monoclinic La$_{4}$O$_{4}$Te$_{3}$Br$_{4}$ (P2); r2SCAN+rVV10; mean atomic volume: 27.5 A^3/atom
tetragonal K$_{2}$SnTe$_{5}$ (I4/mcm); hybrid DFT (HSE06); computed smallest direct gap: 1.06 eV
trigonal Li$_{4}$U$_{3}$Bi$_{4}$ (P$\bar{3}$m1); DFT (PBE); E$_{form}$: -0.12 eV atom⁻¹
baddeleyite-type niobium oxynitride (P2$_{1}$/c); hybrid DFT (HSE06); mean atomic volume: 10.6 A^3/atom; vs measured: volume 10.65 Å³/atom (diffraction)